## vanadium nitride (VN) (Fm$\bar{3}$m, no. 225)
DFT (LDA) results
volume: 8.3 Å³ per atom
experiment: volume = 8.77 Å³/atom (diffraction)

## RuGe2, (111) film, about 14 Å thick, with Ir for the outermost Ge
DFT-PBEsol results
average distance from each atom to its closest neighbor: 2.478 Å
distance between the outermost atomic planes: 10.78 Å
distance from a substituted site to the nearest host atom in the film: 2.423 Å